First-principles data

TiWC [I-4m2] was studied in PET-OMAD-S (machine-learned potential), where its lowest optical phonon at the zone centre (negative if imaginary) equals 114.5 cm⁻¹.

Within PET-OMat-S (machine-learned potential), K4BeAs2 [R-3m] is found to have an energy of formation of -0.42 eV/atom.

AlB2-type HfB2 [P6/mmm] (pressure: 10 GPa) was studied in GGA-PBE, where its resistivity times mean free path, ρλ (along c) equals 22.46 10⁻¹⁶ Ω m².

Within r²SCAN, scandium sulfide (ScS) [P6_3/mmc] is found to have an elastic Debye temperature of 548.7 K.

vanadium tantalum niobium carbide (VTaNb2C4) [I-4m2] was studied in PET-OMAD-S (machine-learned potential), where its bulk modulus equals 288 GPa.

zinc-blende BN (+3% (001) biaxial strain, out-of-plane dimension fixed) was studied in HSE06@PBE, where its computed smallest direct gap equals 10.00 eV. When BN (hexagonal (h-BN), P63/mmc) is measured, the smallest direct gap is 6.45 eV (film, doped, 300 K, photocurrent excitation spectroscopy).

hcp Zn was studied in GGA-PBEsol (remark: without LO-TO splitting), where its top optical phonon equals 170 cm-1. Measurements on it find a highest zone-centre phonon of 4.57 THz (hcp, 80 K, Γ3+ mode).

NaTl-type LiZn was studied in GGA-PBEsol, where its density of states within about 0.4 eV of the Fermi level equals 0.304 states/eV per atom, its Drude plasma energy (mean over directions) equals 7.919 eV and its resistivity times mean free path, ρλ (mean over directions) equals 8.403 10⁻¹⁶ Ω m².

anatase (TiO2) was studied in PET-OMAD-S (machine-learned potential), where its shear modulus (Hill average) equals 54.04 GPa, its Young's modulus (Hill average) equals 148.1 GPa, its elastic constant C11 equals 359.6 GPa, its elastic constant C12 equals 143.7 GPa, its elastic constant C13 equals 148.4 GPa and its elastic constant C33 equals 196.8 GPa. In the lab, TiO2 (rutile, P42/mnm) shows a shear modulus of 112.4 GPa (298 K, isotropic average). In the lab, TiO2 (tetragonal) shows a Young's modulus of 283 GPa.

Within r²SCAN, hexagonal VB2 (under uniaxial strain of -0.75% in the [11-20] direction) is found to have a volume of 7.7 Å³/atom. Experimentally, unstrained VB2 (P6/mmm) has a volume of 7.93 Å³/atom (295 K, diffraction).

antifluorite Na2Te (under uniaxial strain of +1.6% in the [110] direction) was studied in SCAN, where its energy relative to the unstrained cell equals 1.119 meV/atom and its uniaxial stress, positive in tension equals 0.669 GPa.

strontium magnesium antimonide (SrMg2Sb2) [P-3m1] (under biaxial strain of +1% in the (0001) plane) was studied in GGA-PBEsol, where its volume equals 30.1 Å³/atom. Experiment gives unstrained SrMg2Sb2 (P-3m1) a volume of 29.96 Å³/atom (diffraction).